Relaxed structures from a DFT study of Mo on Si's site in Si (Fd-3m)

They can include metastable forms, forms that only their symmetry keeps from distorting, and reference structures, such as a clean host or a free molecule. Many lattices were held, and may come from another functional.

A supercell with the defect (1 Mo and 63 Si atoms, charge -1, net moment 1 μB), relaxed in r2SCAN:
64
Lattice="0 0 10.8796 0 -10.8796 0 10.8796 0 0" pbc="T T T"
Mo 0.68 -10.2 0.681
Si 6.12 -10.2 0.681
Si 3.408 -7.467 0.672
Si 8.833 -7.467 0.691
Si 0.681 -4.76 0.681
Si 6.12 -4.76 0.681
Si 3.408 -2.053 0.691
Si 8.833 -2.053 0.671
Si 4.759 -8.835 2.036
Si 2.039 -6.122 2.04
Si 7.475 -6.107 2.039
Si 4.766 -3.413 2.038
Si 10.202 -3.398 2.04
Si 7.482 -0.684 2.036
Si 10.164 -8.821 2.077
Si 2.076 -0.699 2.077
Si 3.41 -10.189 3.41
Si 8.831 -10.21 3.41
Si 0.671 -7.467 3.409
Si 6.124 -7.481 3.396
Si 3.399 -4.765 3.399
Si 8.842 -4.754 3.399
Si 0.69 -2.053 3.408
Si 6.117 -2.038 3.396
Si 2.035 -8.835 4.759
Si 7.477 -8.845 4.764
Si 4.76 -6.124 4.761
Si 10.203 -6.107 4.767
Si 2.038 -3.413 4.767
Si 7.481 -3.395 4.761
Si 4.764 -0.675 4.764
Si 10.205 -0.684 4.759
Si 0.681 -10.2 6.121
Si 6.12 -10.2 6.121
Si 3.396 -7.481 6.124
Si 8.845 -7.482 6.118
Si 0.681 -4.76 6.121
Si 6.12 -4.76 6.121
Si 3.396 -2.038 6.118
Si 8.845 -2.038 6.124
Si 4.764 -8.845 7.478
Si 10.206 -8.835 7.483
Si 2.038 -6.107 7.475
Si 7.48 -6.124 7.481
Si 4.76 -3.395 7.481
Si 10.202 -3.413 7.475
Si 2.035 -0.684 7.483
Si 7.477 -0.675 7.478
Si 3.41 -10.21 8.831
Si 8.831 -10.189 8.832
Si 0.69 -7.466 8.833
Si 6.117 -7.482 8.845
Si 3.399 -4.754 8.843
Si 8.842 -4.765 8.843
Si 0.671 -2.053 8.833
Si 6.124 -2.038 8.845
Si 2.076 -8.821 10.165
Si 7.482 -8.835 10.206
Si 4.766 -6.107 10.203
Si 10.202 -6.122 10.202
Si 2.039 -3.398 10.202
Si 7.474 -3.413 10.203
Si 4.758 -0.684 10.206
Si 10.164 -0.699 10.165

A supercell with the defect (1 Mo and 215 Si atoms, charge -1, net moment 1 μB), relaxed in r2SCAN:
216
Lattice="0 0 16.3194 0 -16.3194 0 16.3194 0 0" pbc="T T T"
Mo 0.68 -15.64 0.68
Si 6.115 -15.64 0.68
Si 11.565 -15.64 0.68
Si 3.409 -12.903 0.671
Si 8.84 -12.92 0.68
Si 14.271 -12.903 0.688
Si 0.68 -10.2 0.68
Si 6.129 -10.19 0.679
Si 11.55 -10.19 0.68
Si 3.401 -7.48 0.68
Si 8.84 -7.48 0.68
Si 14.279 -7.48 0.68
Si 0.68 -4.76 0.68
Si 6.129 -4.77 0.68
Si 11.55 -4.77 0.679
Si 3.409 -2.057 0.688
Si 14.271 -2.057 0.671
Si 8.84 -2.04 0.68
Si 4.755 -14.275 2.035
Si 10.202 -14.28 2.039
Si 2.039 -11.559 2.039
Si 7.48 -11.558 2.04
Si 12.908 -11.543 2.036
Si 4.761 -8.839 2.041
Si 10.195 -8.835 2.041
Si 15.639 -8.839 2.04
Si 2.039 -6.119 2.04
Si 7.484 -6.124 2.041
Si 12.918 -6.12 2.041
Si 4.77 -3.416 2.036
Si 10.199 -3.401 2.04
Si 15.64 -3.4 2.039
Si 7.477 -0.679 2.039
Si 12.924 -0.684 2.035
Si 15.602 -14.256 2.077
Si 2.076 -0.703 2.077
Si 3.41 -15.631 3.409
Si 8.84 -15.64 3.399
Si 14.27 -15.649 3.409
Si 0.672 -12.903 3.409
Si 6.118 -12.921 3.395
Si 11.564 -12.92 3.398
Si 3.397 -10.201 3.397
Si 8.841 -10.2 3.4
Si 14.279 -10.198 3.401
Si 0.68 -7.48 3.401
Si 6.121 -7.481 3.4
Si 11.559 -7.479 3.4
Si 3.401 -4.762 3.401
Si 8.839 -4.76 3.4
Si 14.283 -4.759 3.397
Si 0.689 -2.057 3.409
Si 6.116 -2.04 3.398
Si 11.562 -2.039 3.395
Si 2.034 -14.275 4.755
Si 7.479 -14.278 4.759
Si 12.913 -14.286 4.766
Si 4.757 -11.561 4.758
Si 10.202 -11.561 4.759
Si 15.643 -11.543 4.771
Si 2.041 -8.839 4.761
Si 7.479 -8.841 4.76
Si 12.919 -8.838 4.76
Si 4.76 -6.121 4.76
Si 10.199 -6.118 4.76
Si 15.638 -6.12 4.761
Si 2.035 -3.416 4.771
Si 7.477 -3.398 4.759
Si 12.922 -3.398 4.758
Si 4.765 -0.673 4.766
Si 10.2 -0.681 4.759
Si 15.644 -0.684 4.755
Si 0.68 -15.64 6.114
Si 6.125 -15.639 6.125
Si 11.554 -15.64 6.125
Si 3.396 -12.921 6.117
Si 8.84 -12.92 6.119
Si 14.282 -12.92 6.115
Si 0.68 -10.19 6.129
Si 6.118 -10.202 6.118
Si 11.561 -10.201 6.119
Si 3.4 -7.481 6.12
Si 8.84 -7.48 6.119
Si 14.279 -7.479 6.12
Si 0.681 -4.77 6.129
Si 6.119 -4.759 6.119
Si 11.561 -4.758 6.118
Si 3.398 -2.04 6.115
Si 8.84 -2.04 6.119
Si 14.284 -2.039 6.117
Si 4.758 -14.278 7.479
Si 10.197 -14.279 7.482
Si 15.64 -14.28 7.477
Si 2.04 -11.558 7.481
Si 7.479 -11.56 7.479
Si 12.921 -11.561 7.478
Si 4.76 -8.841 7.48
Si 10.2 -8.84 7.48
Si 15.639 -8.835 7.484
Si 2.04 -6.124 7.484
Si 7.479 -6.119 7.48
Si 12.919 -6.118 7.48
Si 4.758 -3.398 7.478
Si 10.2 -3.399 7.479
Si 15.639 -3.401 7.481
Si 2.039 -0.679 7.477
Si 7.482 -0.68 7.482
Si 12.92 -0.681 7.479
Si 3.399 -15.64 8.839
Si 8.84 -15.64 8.839
Si 14.281 -15.64 8.839
Si 0.68 -12.92 8.839
Si 6.119 -12.92 8.84
Si 11.561 -12.92 8.839
Si 3.4 -10.2 8.84
Si 8.84 -10.2 8.839
Si 14.28 -10.2 8.838
Si 0.68 -7.48 8.839
Si 6.12 -7.48 8.839
Si 11.56 -7.48 8.839
Si 3.4 -4.76 8.838
Si 8.84 -4.76 8.839
Si 14.28 -4.76 8.84
Si 0.68 -2.04 8.839
Si 6.119 -2.04 8.839
Si 11.561 -2.04 8.84
Si 2.039 -14.28 10.202
Si 7.482 -14.279 10.197
Si 12.92 -14.278 10.201
Si 4.758 -11.561 10.202
Si 10.2 -11.56 10.201
Si 15.639 -11.558 10.199
Si 2.04 -8.835 10.195
Si 7.479 -8.84 10.2
Si 12.919 -8.841 10.2
Si 4.76 -6.118 10.2
Si 10.2 -6.119 10.2
Si 15.639 -6.124 10.195
Si 2.04 -3.401 10.199
Si 7.479 -3.399 10.201
Si 12.921 -3.398 10.202
Si 4.758 -0.681 10.201
Si 10.197 -0.68 10.197
Si 15.64 -0.679 10.202
Si 0.681 -10.19 11.55
Si 0.68 -4.77 11.55
Si 0.68 -15.64 11.565
Si 6.125 -15.64 11.554
Si 11.554 -15.639 11.554
Si 3.398 -12.92 11.563
Si 8.84 -12.92 11.56
Si 14.284 -12.921 11.562
Si 6.119 -10.201 11.56
Si 11.561 -10.202 11.561
Si 3.4 -7.479 11.558
Si 8.84 -7.48 11.56
Si 14.279 -7.481 11.558
Si 6.118 -4.758 11.561
Si 11.561 -4.759 11.56
Si 3.396 -2.039 11.562
Si 8.84 -2.04 11.56
Si 14.282 -2.04 11.563
Si 4.765 -14.286 12.914
Si 10.2 -14.278 12.921
Si 15.644 -14.275 12.925
Si 7.477 -11.561 12.921
Si 12.922 -11.561 12.922
Si 2.035 -11.543 12.909
Si 4.76 -8.838 12.92
Si 10.199 -8.841 12.92
Si 15.638 -8.839 12.919
Si 2.041 -6.12 12.919
Si 7.479 -6.118 12.92
Si 12.919 -6.121 12.92
Si 4.757 -3.398 12.922
Si 10.202 -3.398 12.921
Si 15.643 -3.416 12.909
Si 2.034 -0.684 12.925
Si 7.479 -0.681 12.921
Si 12.913 -0.673 12.914
Si 3.41 -15.649 14.27
Si 8.84 -15.64 14.28
Si 14.27 -15.631 14.27
Si 0.689 -12.903 14.27
Si 6.116 -12.92 14.281
Si 11.562 -12.921 14.284
Si 3.401 -10.198 14.278
Si 8.839 -10.2 14.279
Si 14.283 -10.201 14.282
Si 0.68 -7.48 14.278
Si 6.121 -7.479 14.279
Si 11.559 -7.481 14.279
Si 3.397 -4.759 14.282
Si 8.841 -4.76 14.279
Si 14.279 -4.762 14.278
Si 0.672 -2.057 14.27
Si 6.118 -2.039 14.284
Si 11.564 -2.04 14.281
Si 2.076 -14.256 15.603
Si 7.477 -14.28 15.641
Si 12.924 -14.275 15.645
Si 10.199 -11.558 15.64
Si 15.64 -11.559 15.641
Si 4.77 -11.543 15.644
Si 2.039 -8.839 15.64
Si 7.484 -8.835 15.639
Si 12.918 -8.839 15.639
Si 4.761 -6.12 15.639
Si 10.195 -6.124 15.639
Si 15.639 -6.119 15.64
Si 2.039 -3.4 15.641
Si 7.48 -3.401 15.64
Si 12.908 -3.416 15.644
Si 4.755 -0.684 15.645
Si 10.202 -0.679 15.641
Si 15.602 -0.703 15.603

A supercell with the defect (1 Mo and 63 Si atoms, charge -1, net moment 1 μB), relaxed in HSE06 with r2SCAN's correction to the forces for the k-mesh:
64
Lattice="0 0 10.8634 0 -10.8634 0 10.8634 0 0" pbc="T T T"
Mo 0.685 -10.183 0.674
Si 6.111 -10.186 0.678
Si 3.403 -7.455 0.668
Si 8.82 -7.457 0.692
Si 0.679 -4.754 0.678
Si 6.111 -4.754 0.678
Si 3.403 -2.051 0.689
Si 8.819 -2.05 0.667
Si 4.75 -8.82 2.032
Si 2.033 -6.114 2.037
Si 7.462 -6.096 2.036
Si 4.757 -3.407 2.035
Si 10.185 -3.39 2.036
Si 7.469 -0.683 2.033
Si 10.149 -8.811 2.072
Si 2.07 -0.696 2.073
Si 3.405 -10.174 3.403
Si 8.818 -10.196 3.403
Si 0.666 -7.457 3.402
Si 6.115 -7.471 3.39
Si 3.394 -4.76 3.392
Si 8.829 -4.748 3.392
Si 0.691 -2.05 3.402
Si 6.107 -2.036 3.389
Si 2.029 -8.82 4.751
Si 7.465 -8.832 4.757
Si 4.751 -6.115 4.754
Si 10.186 -6.096 4.76
Si 2.034 -3.407 4.759
Si 7.467 -3.389 4.754
Si 4.755 -0.673 4.756
Si 10.189 -0.683 4.752
Si 0.68 -10.186 6.11
Si 6.112 -10.186 6.109
Si 3.391 -7.472 6.113
Si 8.832 -7.471 6.106
Si 0.68 -4.754 6.11
Si 6.111 -4.754 6.11
Si 3.391 -2.035 6.106
Si 8.832 -2.036 6.114
Si 4.756 -8.832 7.465
Si 10.189 -8.82 7.472
Si 2.034 -6.097 7.464
Si 7.468 -6.115 7.47
Si 4.752 -3.388 7.47
Si 10.187 -3.407 7.464
Si 2.03 -0.683 7.472
Si 7.465 -0.673 7.467
Si 3.408 -10.197 8.814
Si 8.818 -10.174 8.817
Si 0.69 -7.455 8.818
Si 6.108 -7.472 8.83
Si 8.829 -4.76 8.828
Si 3.394 -4.748 8.828
Si 0.668 -2.051 8.819
Si 6.115 -2.035 8.831
Si 2.076 -8.807 10.146
Si 7.47 -8.82 10.192
Si 4.758 -6.097 10.187
Si 10.184 -6.113 10.188
Si 2.034 -3.391 10.187
Si 7.462 -3.407 10.187
Si 4.749 -0.683 10.191
Si 10.149 -0.696 10.152

A supercell with the defect (1 Mo and 63 Si atoms, charge -1, net moment 1 μB), relaxed in PBEsol with r2SCAN's correction to the forces for the k-mesh:
64
Lattice="0 0 10.8716 0 -10.8716 0 10.8716 0 0" pbc="T T T"
Mo 0.733 -10.085 0.63
Si 6.115 -10.196 0.678
Si 3.412 -7.469 0.695
Si 8.81 -7.471 0.679
Si 0.678 -4.76 0.681
Si 6.104 -4.749 0.682
Si 8.815 -2.06 0.688
Si 3.38 -2.024 0.683
Si 4.749 -8.849 2.046
Si 2.029 -6.12 2.041
Si 7.454 -6.109 2.038
Si 4.749 -3.38 2.035
Si 10.185 -3.404 2.045
Si 1.975 -0.695 2.043
Si 7.467 -0.683 2.042
Si 10.171 -8.802 2.059
Si 3.387 -10.227 3.388
Si 8.839 -10.204 3.391
Si 0.679 -7.471 3.42
Si 6.11 -7.487 3.394
Si 3.395 -4.756 3.388
Si 8.83 -4.769 3.4
Si 0.67 -2.061 3.416
Si 6.108 -2.036 3.404
Si 7.483 -8.839 4.747
Si 2.043 -8.845 4.751
Si 4.753 -6.115 4.751
Si 10.193 -6.108 4.776
Si 2.041 -3.405 4.769
Si 7.472 -3.398 4.759
Si 4.757 -0.67 4.768
Si 10.188 -0.682 4.764
Si 0.681 -10.196 6.115
Si 6.136 -10.197 6.095
Si 3.394 -7.481 6.105
Si 8.836 -7.487 6.119
Si 6.114 -4.762 6.116
Si 0.677 -4.748 6.127
Si 3.397 -2.038 6.12
Si 8.826 -2.036 6.123
Si 4.795 -8.825 7.435
Si 10.184 -8.849 7.481
Si 2.032 -6.116 7.467
Si 7.48 -6.115 7.477
Si 4.751 -3.401 7.479
Si 10.196 -3.379 7.483
Si 2.037 -0.677 7.478
Si 7.462 -0.671 7.474
Si 3.455 -10.195 8.775
Si 8.842 -10.227 8.844
Si 0.663 -7.469 8.818
Si 6.125 -7.48 8.836
Si 3.392 -4.768 8.838
Si 8.843 -4.755 8.836
Si 6.11 -2.038 8.833
Si 0.677 -2.022 8.852
Si 2.141 -8.776 10.088
Si 7.479 -8.845 10.187
Si 4.764 -6.116 10.199
Si 10.188 -6.12 10.202
Si 2.037 -3.396 10.194
Si 7.461 -3.405 10.19
Si 4.752 -0.677 10.194
Si 10.188 -0.692 10.257
